Simulation summary

formula & space group & system & experiment & functional & remark & result \\
\hline
I4 K2 Rb1 Tl1 & P2/m, monoclinic & - & - & GGA-PBEsol & - & lowest q = 0 optical phonon frequency ν_opt (minus sign if imaginary) 22.57 cm^-1; average ε∞ 3.494; static refractive index n(0) averaged over directions 1.869 \\
Ga2 La1 Lu1 Zr1 & I-4m2, tetragonal & - & - & HSE & - & computed band gap Eg 0.00 eV \\
normal spinel Mg2SnO4 & Fd-3m & - & - & GGA-PBEsol & - & mean atomic volume 11.3 A^3/atom \\
O1 Ti6 & P-31m, trigonal & +3.6% uniaxial deformation along [0001], cell otherwise fixed & - & PET-OMat-S (machine-learned potential) & without LO-TO splitting & maximum zone-center phonon frequency (no LO-TO splitting) 460 cm^-1 \\
As1 O4 Ta1 & Cmc2_1, orthorhombic & - & - & HSE & - & computed direct gap Eg,dir 4.340 eV \\
Ge1 In1 S1 & P4/nmm, tetragonal & cell parameters taken from YGeS & - & AM05+U & - & DOS within ~0.2 eV of EF 0.367 states/eV per atom \\
N1 P1 Se1 & P3_2, trigonal & - & - & GGA-PBEsol & - & electron band mass 0.97 mₑ \\
Mg1 O1 & - & - & band gap 7.8 eV (magnesia) & HSE & - & computed direct gap Eg,dir 6.630 eV \\
Au2 In1 Y3 & P4/mmm, tetragonal & biaxial ε∥ = -2%, (100) plane & - & WC & - & DOS within ~0.2 eV of EF 0.676 states/eV per atom; E(ε) − E(0) 5.316 meV/atom; mean in-plane stress σ∥ (positive = tensile) -1.849 GPa \\
Nb1 S6 Ta2 W1 & R3, rhombohedral & - & - & GGA-PBEsol & - & C33 267.2 GPa; C44 132.0 GPa; isotropic Poisson ratio (VRH) 0.327; longitudinal acoustic velocity (polycrystalline average) 5.414 km/s; transverse sound velocity vt of the polycrystalline aggregate 2.745 km/s; θD from the mean sound velocity 355.2 K \\
Au1 Cu1 In2 & P4/mmm, tetragonal & external pressure of 10 GPa & - & r2SCAN+SOC & doubtful & mean Fermi velocity ⟨vF⟩ 10.25 10⁵ m/s \\
ZrCuSiAs-type CeCuOSe & - & cell parameters taken from CeCuOTe & - & r²SCAN & - & maximum local spin moment 0.939 Bohr magnetons \\
Al2 O1 Y6 & Fm-3m, cubic & - & - & r²SCAN & - & cell length a 9.565 Å; crystallographic density Dx 4.580 g/cm3; average nearest-neighbor distance ⟨dNN⟩ 2.589 Å \\
Al1 F8 In2 Y1 & P-1, triclinic & - & - & GGA-PBEsol & - & mean atomic volume 15.7 A^3/atom \\
Au2 O4 Si1 Zn1 & I-4, tetragonal & cell parameters taken from Ag2ZnSiO4 & - & HSEsol & doubtful & computed band gap Eg 0.38 eV \\
F1 H1 O1 Zn1 & R3m, rhombohedral & space group Cm before optimization & - & HSE & doubtful: it includes the strain energy of another functional's geometry & ΔE relative to R3m -0.01 meV/atom \\
Nb1 Pd1 & Pmma, orthorhombic & - & - & GGA-PBEsol & - & DOS within ~0.2 eV of EF 0.932 states/eV per atom; mean Fermi velocity ⟨vF⟩ 3.778 10⁵ m/s; Voigt–Reuss–Hill shear modulus 69.39 GPa; aggregate Young's modulus Y (VRH) 187.8 GPa; isotropic Poisson ratio (VRH) 0.353; longitudinal acoustic velocity (polycrystalline average) 5.399 km/s \\
C1 Mn2 Sb1 & P6_3/mmc, hexagonal & cell parameters taken from Nb2CSb & - & r²SCAN & - & net magnetic moment μ 1.76 μB/atom \\
Ba1 Pb1 S2 & Pm, monoclinic & cell parameters taken from BaSnS2 & - & DD-PBE0+SOC & - & computed band gap Eg 1.56 eV \\
O1 Sc6 Se3 Te2 & C2/m, monoclinic & - & - & GGA-PBEsol & - & bulk elastic modulus 79 GPa \\
NiAs-type PtSn & P63/mmc & - & volume 19.81 Å³/atom (diffraction) & GGA-PBEsol & - & mean atomic volume 20.0 A^3/atom \\
Ni5 Pt1 Rh2 & I4/mmm, tetragonal & - & - & PBEsol+DMFT & - & maximum long-time d-shell magnetic moment in the paramagnetic phase 0.395 Bohr magnetons; largest instantaneous d-shell magnetic moment 1.244 Bohr magnetons; quasiparticle mass renormalisation 1.794 \\
As2 Ga1 In3 N2 & P3m1, trigonal & - & - & GGA-PBEsol & - & DOS within ~0.2 eV of EF 0.094 states/eV per atom; Voigt–Reuss–Hill shear modulus 34.40 GPa; aggregate Young's modulus Y (VRH) 90.84 GPa; C11 129.9 GPa; C12 61.55 GPa; C13 55.78 GPa \\
Ca2 Cs1 O5 Ta1 & Immm, orthorhombic & - & - & GGA-PBEsol & - & formation energy -2.83 eV/atom \\
Fe3 O6 V1 & R3, rhombohedral & - & - & r²SCAN & not the ground state; doubtful: two programs disagree under PBEsol & excess enthalpy over a mechanical mixture of R-3c Fe2O3 and R-3c V2O3 -191.4 meV/atom \\
SrSnS2 & Pm & - & - & GGA-PBEsol & - & bulk elastic modulus 45 GPa \\
Au3 Ca6 Pd1 Sb2 & Immm, orthorhombic & - & - & MACE-MPA-0 (machine-learned potential) & - & mean atomic volume 25.7 A^3/atom \\
Mo1 Pd2 & R-3m, rhombohedral & - & - & r²SCAN & - & cell length a 2.772 Å; c lattice constant 20.36 Å; crystallographic density Dx 11.35 g/cm3; average nearest-neighbor distance ⟨dNN⟩ 2.737 Å \\
B1 Br1 O3 Pb2 & P321, trigonal & - & - & SevenNet-0 (machine-learned potential) & - & C44 7.46 GPa; isotropic Poisson ratio (VRH) 0.325; longitudinal acoustic velocity (polycrystalline average) 2.650 km/s; transverse sound velocity vt of the polycrystalline aggregate 1.349 km/s; θD from the mean sound velocity 161.5 K \\
Ba2In2O5 & Ima2 & +1.2% uniaxial strain along [100] & Ba2In2O5 (Ima2): optical gap 2.94 eV (at an unstated temperature, by diffuse reflectance spectroscopy, on a polycrystal) & r²SCAN & - & computed direct gap Eg,dir 1.355 eV \\
CsRbNaAlH6 & F-43m & - & - & AFQMC & - & crystal binding energy relative to isolated atoms 2.388 eV/atom \\
CuF3 & R-3c & - & - & WC & - & mean atomic volume 11.0 A^3/atom \\